Formula & Symmetry & System & Method & Remark & Result & observed \\
\hline
AcZn2PAs3N & Cm & - & DFT-r2SCAN & - & density ρ 6.169 g/cc; average nearest-neighbor distance 2.124 Å; cell parameter a 8.739 Å; lattice parameter b 8.887 Å; unit-cell parameter c 5.853 Å; β angle of the conventional unit cell 132.0 deg & - \\
GaGe2Sb & I-42d & at 3 GPa & DFT-r2SCAN & - & calculated minimum direct band gap 0.302 eV & - \\
Cu$_5$InGe & P4/mmm, No. 123 & - & DFT-PBEsol & - & lowest ω$_{opt}$(Γ) (< 0 if imaginary) 64.01 cm-1 & - \\
BaMoSbO$_6$ & P312, No. 149 & - & DFT-HSE06 & - & formation enthalpy -2.01 eV atom⁻¹ & - \\
MoRu2Ni & P4/mmm & - & BLYP & - & DOS within ~0.2 eV of E$_F$ 0.725 states/eV per atom; average electron speed at the Fermi level 4.468 10⁵ m/s & - \\
CaZnPb$_2$As$_4$ & I$\bar{4}$, No. 82 & - & HISS & - & calculated minimum direct band gap 0.379 eV & - \\
L12 MnPt$_3$ & - & -1.6% equibiaxial strain in (110) & DFT-PBEsol & - & volume 14.3 A^3/atom & unstrained MnPt3 (Pm-3m): volume = 14.83 Å³/atom (diffraction) \\
In2SnS & I-42d & - & PET-OMAD-S (machine-learned potential) & - & isotropic shear modulus μ (Hill approximation) 14.22 GPa; isotropic Young's modulus in the Voigt–Reuss–Hill (VRH) scheme 38.39 GPa; C11 52.80 GPa; C12 37.94 GPa; C13 36.26 GPa; C33 55.58 GPa & - \\
ordered Na$_{0.5}$K$_{0.5}$TaS$_2$ & P$\bar{3}$m1, No. 164 & - & DFT-HSE06 & - & calculated minimum direct band gap 1.929 eV & - \\
PbGe$_3$O$_8$ & R$\bar{3}$, No. 148 & - & MACE-MPA-0 (machine-learned potential) & doubtful: the cell and its end members may not have kept one structure & excess enthalpy over a mechanical mixture of Pa$\bar{3}$ PbO$_2$ and Pa$\bar{3}$ GeO$_2$ -17.83 meV atom⁻¹ & - \\
HfRhCuSi$_2$ & I$\bar{4}$m2, No. 119 & - & DFT-PBEsol & without LO-TO splitting & highest-frequency Γ mode without LO–TO splitting 531 cm-1 & - \\
Ta2NbWRu2 & Cmmm & at p = 5 GPa & DFT-r2SCAN & - & DOS within ~0.2 eV of E$_F$ 0.627 states/eV per atom & - \\